Benchmark for HfRhGa (P-62m)

### Lattice constant c
| source | value | notes |
|---|---|---|
| lab | 3.296 Å | Fe2P type |
| lab | 3.28 Å | X-ray diffraction |
| PBE | 3.277 Å | calculated |
| r2SCAN | 3.238 Å | calculated |

### Lattice constant a
| source | value | notes |
|---|---|---|
| lab | 7.237 Å | Fe2P type |
| lab | 7.242 Å | X-ray diffraction |
| r2SCAN | 7.279 Å | calculated |
| PBE | 7.319 Å | calculated |